Computed values

With PBE, we obtain for LiBeAs (lithium beryllium arsenide) (P63/mmc, hexagonal) a hole mass (harmonic mean over directions) of 0.373 m_e, a shear modulus (Hill average) of 35.32 GPa, a Young's modulus (Hill average) of 85.50 GPa, an elastic constant C11 of 183.3 GPa and an elastic constant C12 of 49.38 GPa.
With PET-OMat-S (machine-learned potential), we obtain for Fe3PtCo2 intermetallic (P4/mmm, tetragonal) a shear modulus (Hill average) of 74.94 GPa, a Young's modulus (Hill average) of 198.5 GPa, an elastic constant C11 of 259.6 GPa, an elastic constant C12 of 139.0 GPa, an elastic constant C13 of 162.3 GPa and an elastic constant C33 of 252.1 GPa.
Calculations on wurtzite cadmium monosulfide with PBEsol (remark: without LO-TO splitting) yield a highest zone-center phonon frequency of 296 cm⁻¹. In the lab, CdS (F-43m) shows a highest zone-centre phonon of 246 cm⁻¹ (film, 4.1 nm, 100 K, in situ resonant Raman).
Calculations on Ni2PBr (P-4m2) with PBE yield a formation energy of -0.1 eV per atom.
With PBEsol, we obtain for InAlO3 (indium aluminum oxide) (C2/m, monoclinic) (uniaxial strain ∥ [001]: +3%) a lattice constant a of 12.73 Å, a lattice constant b of 3.159 Å, a lattice constant c of 6.102 Å, a density of 5.264 g/cm³, a mean distance to the nearest neighbour of 1.855 Å and a shortest distance from Al to its first shell of neighbours of 1.771 Å.
With PBEsol+D3, we obtain for ordered Ga0.75Al0.25As0.75Sb0.25 (Cm, monoclinic) (remark: doubtful: it includes the strain energy of another functional's geometry) a formation energy of -0.3 eV per atom.
With r²SCAN, we obtain for Li13Sn5 (P-3m1) a calculated band gap of 0.0 eV.
Calculations on B20 RuGe (P213) (+3% biaxial strain in the (001) plane, other dimensions held) with optB88-vdW yield a calculated band gap of 0.0 eV. Experimentally, unstrained RuGe (B20 cubic, P213) has a band gap of 0.15 eV (ceramic, electrical resistivity).
With HSE06@PBE, we obtain for AlP (F-43m) (on the lattice of AlAs) a calculated smallest direct gap of 3.148 eV. Measurements on unstrained AlP (cubic, F-43m) find a smallest direct gap of 3.6 eV (4.2 K, at Γ point).
With AM05, we obtain for Na6CS (P-6m2) a density of states within about 0.2 eV of the Fermi level of 0.223 states/eV per atom.
With PBEsol, we obtain for ordered Zr0.5Ti0.5N (C2/m, monoclinic) (uniaxial strain ∥ [001]: -1.5%) a volume of 11 Å³ per atom.
With PBEsol, we obtain for rutile germanium(IV) oxide (P42/mnm, tetragonal) a mean electron effective mass of 0.21 electron masses.
With PET-OMat-S (machine-learned potential), we obtain for simple cubic elemental tin a volume of 29 Å³ per atom. In experiments on Sn (I41/amd), the volume is 27.06 Å³/atom (298 K, diffraction).
With LDA, we obtain for NbRu2IrO8 (niobium ruthenium iridium oxide) (Cmm2, orthorhombic) (uniaxial strain ∥ [001]: +2%) a lattice constant a of 6.360 Å, a lattice constant b of 6.485 Å, a lattice constant c of 6.168 Å, a density of 8.032 g/cm³, a mean distance to the nearest neighbour of 1.947 Å and a shortest distance from Ru to its first shell of neighbours of 1.912 Å.
Calculations on GeGa2Te4 (R3m) with HSE03 yield a calculated band gap of 0.0 eV.
With PET-OMAD-S (machine-learned potential), we obtain for PbSrNb2O6 (lead strontium niobium oxide) (P4/mmm, tetragonal) ((001) biaxial strain, ε = -1.2%) an energy relative to the unstrained cell of 4.571 meV/atom and a mean in-plane stress, positive in tension of -4.753 GPa.